When CaPb2F6 in Immm is calculated with r2SCAN+rVV10, the volume is 16 Å³ per atom.

We ran r2SCAN+D3(BJ) on TaS2 in R-3m and found that its volume is 20 Å³ per atom. Measurements on TaS2 (Fmm2) find a volume of 35.06 Å³/atom (diffraction).

We ran BEEF-vdW on tetragonal Mg$_2$CuGaTe$_4$ in #121 and found that its volume is 32 Å³ per atom.

When tetragonal TaNi$_2$Si$_2$ in #139 is calculated with HSEsol, the volume is 12 Å³ per atom.

When Ag5BrI4 in I4/mmm (-1% biaxial strain in the (110) plane) is calculated with DFT (PBEsol), the volume is 26 Å³ per atom.

When CrAg5 in Cmmm is calculated with r2SCAN meta-GGA, the volume is 17 Å³ per atom.

When Mo2PtNi in Pmmm is calculated with DFT-LDA, the volume is 14 Å³ per atom.

When GeSi2 in P3m1 (+1.2% uniaxial strain along [0001]) is calculated with Tersoff (force field), the volume is 21 Å³ per atom.

When orthorhombic ZnSiN$_2$ in #33 is calculated with DFT (PBEsol), the volume is 10 Å³ per atom.

We ran HSE06 hybrid DFT on CaMgAu2 in P4/mmm and found that its volume is 21 Å³ per atom.

We ran DFT (PBEsol) on MgHg4SeTe4 in Imm2 (at 1 GPa) and found that its volume is 32 Å³ per atom.

We ran PET-OMAD-S (machine-learned potential) on monoclinic Mg$_4$GeSe$_3$S$_2$ in #8 and found that its volume is 19 Å³ per atom.

We ran DFT-LDA on tetragonal TaAu in #129 (superlattice with a 2 + 2 repeat) and found that its volume is 17 Å³ per atom.

We ran r2SCAN meta-GGA on Ta2WSiC4 in P3m1 and found that its volume is 13 Å³ per atom.

When trigonal Mg$_2$HgCd$_3$S$_3$Te$_3$ in #157 is calculated with HSE06 hybrid DFT, the volume is 29 Å³ per atom.

We ran PET-OMat-S (machine-learned potential) on rhombohedral ordered Cd$_{0.75}$Hg$_{0.25}$Te in #160 (uniaxial strain ε = +1.5% along [1$\bar{1}$00]) and found that its volume is 37 Å³ per atom.

We ran PET-OMAD-S (machine-learned potential) on Al6P2AsSb3 in P3m1 (-1.5% biaxial strain in the (11-20) plane) and found that its volume is 25 Å³ per atom.

When VRu2Ga in Fm-3m is calculated with DFT-LDA, the volume is 13 Å³ per atom.

When tetragonal ZrAg$_5$Ga in #123 is calculated with HSE06 hybrid DFT, the volume is 19 Å³ per atom.

We ran PET-OMAD-S+D3(BJ) (machine-learned potential) on tetragonal LaTaO$_4$ in #141 and found that its volume is 16 Å³ per atom. Measurements on LaTaO4 (Cmc21) find a volume of 13.70 Å³/atom (diffraction).

When zincblende GaN in #216 (biaxial ε$_∥$ = -1.6%, (001) plane) is calculated with rMS-RPBEl, the volume is 11 Å³ per atom. When unstrained GaN (P63mc) is measured, the volume is 11.52 Å³/atom (diffraction).

We ran r2SCAN+rVV10 on alpha-SnSe in Pnma and found that its volume is 27 Å³ per atom. As measured, SnSe (Fm-3m) has a volume of 27.27 Å³/atom (diffraction).

When hexagonal IrB in #187 is calculated with SCAN, the volume is 11 Å³ per atom.

We ran r2SCAN+D3(BJ)-ATM on KNaTl2O2 in Cm and found that its volume is 21 Å³ per atom.

When Ag3SO4F in P-43m (-1% uniaxial strain along [110]) is calculated with r2SCAN meta-GGA, the volume is 14 Å³ per atom.

When monoclinic Ba$_2$Nb$_2$O$_7$ in #12 (under an applied pressure of 16 GPa) is calculated with AM05, the volume is 13 Å³ per atom.

We ran MACE-MPA-0+D3(BJ) (machine-learned potential) on hexagonal KNbS$_2$ in #187 and found that its volume is 20 Å³ per atom. In the lab, KNbS2 (P63/mmc) shows a volume of 19.65 Å³/atom (diffraction).

When trigonal ZnAs$_2$ in #164 is calculated with MACE-MPA-0 (machine-learned potential), the volume is 20 Å³ per atom. As measured, ZnAs2 (P21/c) has a volume of 23.29 Å³/atom (diffraction).

When Ta2ZnAl in I4/mmm is calculated with DFT-LDA, the volume is 16 Å³ per atom.

When monoclinic Ba$_3$HfTi$_2$P$_6$ in #12 is calculated with PET-MAD-S 1.6 (machine-learned potential), the volume is 23 Å³ per atom.

When diamond cubic Si is calculated with HSE06 hybrid DFT, the volume is 20 Å³ per atom. In experiments on it, the volume is 20.02 Å³/atom (diffraction).

When tetragonal RbNa$_2$CuS$_2$ in #139 is calculated with BEEF-vdW, the volume is 28 Å³ per atom.